Na2WO2F4 (Pbcn): theory against experiment

### Volume
| source | value | notes |
|---|---|---|
| r²SCAN | 13.79 Å³/atom | calculated |
| expt. | 13.99 Å³/atom | diffraction |